{"compound": "Cs2NaInF6", "space_group": "Fm-3m", "method": "r2SCAN+rVV10", "formation energy from the elements [eV per atom]": -3.07}
{"compound": "antiperovskite Y3AlC", "method": "r2SCAN+rVV10", "formation energy from the elements [eV per atom]": -0.54}
{"compound": "TaF3", "space_group": "P-1, triclinic", "method": "r2SCAN+rVV10", "formation energy from the elements [eV per atom]": -2.84}
{"compound": "SeO2", "space_group": "Ibam, orthorhombic", "method": "r2SCAN+rVV10", "formation energy from the elements [eV per atom]": -0.73, "lab value": "SeO2 (P42/mbc): formation enthalpy = -225.4 kJ/mol (298 K)"}
{"compound": "Tl3Zn2F7", "space_group": "R3m", "method": "DFT (r2SCAN)", "formation energy from the elements [eV per atom]": -2.19}
{"compound": "BaSrIr4Ge4", "space_group": "P4/mmm, tetragonal", "system": "spin-restricted", "method": "DFT (r2SCAN)", "formation energy from the elements [eV per atom]": -0.70}
{"compound": "VPt", "space_group": "P4/mmm, tetragonal", "method": "DFT (PBE)", "formation energy from the elements [eV per atom]": -0.56}
{"compound": "La2SiAs3", "space_group": "Ibam, orthorhombic", "method": "DFT (r2SCAN)", "formation energy from the elements [eV per atom]": -0.81}
{"compound": "CsLuO2", "space_group": "P4/nmm, tetragonal", "method": "r2SCANh", "formation energy from the elements [eV per atom]": -2.84}
{"compound": "K2Mn2O3", "space_group": "P21/c, monoclinic", "method": "DFT (r2SCAN)", "formation energy from the elements [eV per atom]": -1.72}
{"compound": "EuLuCuSe3", "space_group": "Cmcm, orthorhombic", "method": "r2SCAN+rVV10", "formation energy from the elements [eV per atom]": -1.74}
{"compound": "β-YAl3", "method": "DFT (r2SCAN)", "formation energy from the elements [eV per atom]": -0.46, "lab value": "YAl3 (P63/mmc): formation enthalpy = -185.6 kJ/mol, or -0.4809 eV/atom (Calvet calorimetry)"}
{"compound": "LaBi2O4Cl", "space_group": "P4/mmm, tetragonal", "method": "r2SCANh", "formation energy from the elements [eV per atom]": -2.17}
{"compound": "LuCu5S4", "space_group": "R3m, rhombohedral", "method": "hybrid DFT (HSE06)", "formation energy from the elements [eV per atom]": -0.77}
{"compound": "Bi4O7", "space_group": "P-1, triclinic", "method": "DFT (r2SCAN)", "formation energy from the elements [eV per atom]": -1.20}
{"compound": "Cs2Au2Sb", "space_group": "P-3m1, trigonal", "method": "DFT (r2SCAN)", "formation energy from the elements [eV per atom]": -0.51}
{"compound": "FeRh2S4", "space_group": "Fd-3m, cubic", "method": "DFT (r2SCAN)", "formation energy from the elements [eV per atom]": -0.59}
{"compound": "MnSeI", "space_group": "Pmmn", "method": "DFT (r2SCAN)", "formation energy from the elements [eV per atom]": -0.69}
{"compound": "SrLaNi2O4", "space_group": "I4/mmm, tetragonal", "method": "DFT (r2SCAN)", "formation energy from the elements [eV per atom]": -2.28}
{"compound": "AgRuF6", "space_group": "P42/mcm, tetragonal", "method": "r2SCAN+rVV10", "formation energy from the elements [eV per atom]": -1.85}
{"compound": "La2O2Se", "space_group": "C2/m, monoclinic", "method": "r2SCAN+D4", "formation energy from the elements [eV per atom]": -3.41}
{"compound": "MnGeF8", "space_group": "C2/m, monoclinic", "method": "r2SCAN+U", "formation energy from the elements [eV per atom]": -2.46}
{"compound": "CaB6", "space_group": "Pm-3m, cubic", "method": "DFT (PBE)", "formation energy from the elements [eV per atom]": -0.41, "lab value": "formation enthalpy = -28.6 kcal/mol (298 K)"}
{"compound": "Si(SeO3)2", "space_group": "P21/c, monoclinic", "method": "DFT (PBE)", "formation energy from the elements [eV per atom]": -1.34}